{"formula": "ordered InSe0.75S0.25", "sg": "P-3m1", "case": "P-3m1 atomic arrangement with 17% mixed pairs", "xc": "PBE+D3", "remark": "doubtful: it includes the strain energy of another functional's geometry", "total energy with respect to the P3m1-ordered phase [meV atom⁻¹]": 0.064}
{"formula": "B2 NiTi", "xc": "EAM (force field)", "isotropic shear modulus μ (Hill approximation) [GPa]": 42.92, "Young's modulus (Voigt–Reuss–Hill average) [GPa]": 116.0, "single-crystal elastic constant C11 [GPa]": 145.8, "single-crystal elastic constant C12 [GPa]": 121.5, "single-crystal elastic constant C44 [GPa]": 92.58, "lab value": "Young's modulus = 83 GPa (austenite, approximate value), C11 = 180 GPa (B2), C12 = 150 GPa (B2), C44 = 40 GPa (B2); NiTi (phase not stated): shear modulus = 27 GPa (parent (austenite) phase)"}
{"formula": "GaInO4Zn", "sg": "R3m", "case": "uniaxial [11-20] strain of -1.5%", "xc": "DFT-PBEsol", "calculated band gap Eg [eV]": 1.12, "lab value": "unstrained GaInO4Zn (R-3m): band gap = 3.27 eV (powder, optical gap)"}
{"formula": "O2SnZn", "sg": "Pm", "case": "at 4 GPa", "xc": "PBE+D3(BJ)", "V/N [Å³ per atom]": 14.0}
{"formula": "Ge2HgSnTe5", "sg": "P3m1", "xc": "DFT (LDA)", "calculated band gap Eg [eV]": 0.00}
{"formula": "W3MoSe4Te3S", "sg": "Pm", "xc": "DFT (LDA)", "calculated Eg^dir [eV]": 0.801}
{"formula": "MoO9Re2", "sg": "P4/mmm", "xc": "MACE-MPA-0 (machine-learned potential)", "minimum optical phonon frequency ω_min at the Γ point (imaginary modes negative) [cm^-1]": -129.9}
{"formula": "2H-S2W", "case": "uniaxial [11-20] strain of -1.5%", "xc": "GFN1-xTB (tight binding)", "remark": "doubtful: it relaxed to a cell whose proportions differ from the given one's by over 8%", "electron effective mass m* [m0]": 0.84}
{"formula": "CHgOTi", "sg": "P3m1", "xc": "DFT-PBEsol", "V/N [Å³ per atom]": 14.8}
{"formula": "Cd3Mg3S4Se2", "sg": "Cm", "xc": "WC", "calculated band gap Eg [eV]": 0.60}
{"formula": "CoMnNiPb", "sg": "F-43m", "case": "in the MnCoNiSn lattice", "xc": "DFT-PBE", "magnetic moment per atom [μ_B/atom]": 1.24}
{"formula": "C2HfNb", "sg": "R-3m", "xc": "PET-OMat-S (machine-learned potential)", "formation energy from the elements [eV atom⁻¹]": -0.79}
{"formula": "Hg5Te6Zn", "sg": "P31m", "xc": "DFT (r2SCAN)", "formation energy from the elements [eV atom⁻¹]": -0.25}
{"formula": "Be2Cd2SeTe3", "sg": "R3m", "xc": "PET-MAD-S 1.6 (machine-learned potential)", "single-crystal elastic constant C44 [GPa]": 20.51, "polycrystalline Poisson's ratio ν (Hill average)": 0.292, "polycrystalline longitudinal sound velocity [km/s]": 3.799, "polycrystalline shear wave velocity [km/s]": 2.060, "θD from elastic constants [K]": 228.0}
{"formula": "Pb2ZrTiO6", "sg": "Pmm2", "xc": "mBJ", "electron effective mass m* [m0]": 1.55}
{"formula": "S2Se6TaW3", "sg": "P3m1", "xc": "rev-vdW-DF2", "formation energy from the elements [eV atom⁻¹]": -0.71}
{"formula": "Zn2GeSe3", "sg": "P3m1", "xc": "DFT (LDA)", "remark": "without LO-TO splitting", "highest-frequency Γ mode without LO–TO splitting [cm^-1]": 237}
{"formula": "CrN2Na", "sg": "I-42d", "case": "+0.8% isotropic strain within the (001) plane", "xc": "SevenNet-l3i5 (machine-learned potential)", "strain energy per atom [meV atom⁻¹]": 0.408, "direction-averaged in-plane stress σip (positive for tension) [GPa]": 0.592}
{"formula": "Bi8Te9", "sg": "R-3m", "xc": "r2SCAN+D3(BJ)", "remark": "doubtful: it includes the strain energy of another functional's geometry", "formation energy from the elements [eV atom⁻¹]": -0.23, "lab value": "formation enthalpy = -286.9 kJ/mol, or -0.1749 eV/atom (powder, 298 K, EMF of concentration cells)"}
{"formula": "Al2CuNi", "sg": "P4/mmm", "case": "+3% strain along [001], no Poisson relaxation", "xc": "revPBE", "calculated band gap Eg [eV]": 0.00}
{"formula": "B1 BrRb", "xc": "GW (G0W0 from PBE)", "calculated Eg^dir [eV]": 6.631, "lab value": "band gap = 7.2 eV"}
{"formula": "ordered Hf0.25Zr0.25Ti0.5N", "sg": "Pmmm", "case": "+1.6% isotropic strain within the (010) plane", "xc": "DFT-PBEsol", "remark": "doubtful", "strain energy per atom [meV atom⁻¹]": 10.13}
{"formula": "SnGeSi6", "sg": "R3m", "xc": "DFT (r2SCAN)", "calculated Eg^dir [eV]": 0.445}
{"formula": "ordered MgIn0.5Ga0.5AlO4", "sg": "Pm", "xc": "MACE-MPA-0 (machine-learned potential)", "minimum optical phonon frequency ω_min at the Γ point (imaginary modes negative) [cm^-1]": 112.8}
{"formula": "HfMo2N3", "sg": "P6_3/mmc", "xc": "RPBE", "remark": "doubtful: it includes the strain energy of another functional's geometry", "total energy with respect to the P-6m2-ordered phase [meV atom⁻¹]": -16.96}
{"formula": "antiperovskite CGaMn3", "xc": "DFT-PBEsol", "D(E) averaged from about 0.2 eV below to about 0.2 eV above EF [states/eV per atom]": 0.728, "near-EF spin polarization [%]": -38.29, "maximum local spin moment [Bohr magnetons]": 1.336, "lab value": "ordered moment = 1.8 μB (cubic perovskite type, for Mn, 4.2 K, antiferromagnetic state, neutron diffraction)"}
{"formula": "ordered In0.5Ga0.5Sb0.75P0.25", "sg": "R3m", "case": "(0001) plane strained biaxially by +2%, remaining dimensions unchanged", "xc": "PBEsol+D3(BJ)", "calculated band gap Eg [eV]": 0.00}
{"formula": "HfZr2N3", "sg": "Immm", "xc": "DFT (r2SCAN)", "a [Å]": 3.228, "unit-cell edge length b [Å]": 4.563, "c-axis lattice parameter [Å]": 9.701, "calculated density [g/cm3]": 9.368, "average distance from each atom to its closest neighbor [Å]": 2.263, "shortest N nearest-neighbour distance [Å]": 2.245}
{"formula": "Pd", "sg": "Fm-3m", "xc": "EAM (force field)", "isotropic shear modulus μ (Hill approximation) [GPa]": 49.39, "Young's modulus (Voigt–Reuss–Hill average) [GPa]": 136.6, "single-crystal elastic constant C11 [GPa]": 232.8, "single-crystal elastic constant C12 [GPa]": 175.7, "single-crystal elastic constant C44 [GPa]": 71.30, "polycrystalline Poisson's ratio ν (Hill average)": 0.383, "lab value": "shear modulus = 48.1 GPa (293 K), Young's modulus = 117 GPa (99.5% purity), C11 = 227.1 GPa (single crystal, 300 K), C12 = 176 GPa (cubic, single crystal), C44 = 71.37 GPa (single crystal, 293 K, ultrasonic), Poisson's ratio = 0.38 (polycrystalline average)"}
{"formula": "ordered Na0.5Li0.5TaO3", "sg": "R3", "case": "-2% isotropic strain within the (10-10) plane", "xc": "DFT-PBE", "c-axis lattice parameter [Å]": 13.62, "calculated density [g/cm3]": 7.135, "average distance from each atom to its closest neighbor [Å]": 1.985, "shortest Li nearest-neighbour distance [Å]": 2.137, "maximum first-shell Li–neighbour separation r_max [Å]": 2.306, "strain along the (10-10) plane normal [%]": 1.138}
{"formula": "TiTaSi2", "sg": "P-6m2", "case": "+2.4% uniaxial strain along [001]", "xc": "DFT-PBEsol", "D(E) averaged from about 0.2 eV below to about 0.2 eV above EF [states/eV per atom]": 0.466, "Fermi-surface average of vF [10⁵ m/s]": 5.945}
{"formula": "Ge3N4", "sg": "I-43d", "xc": "PET-OMAD-S+D3(BJ) (machine-learned potential)", "formation energy from the elements [eV atom⁻¹]": -0.24, "lab value": "Ge3N4 (phase not stated): formation enthalpy = -61.9 kJ/mol (298 K)"}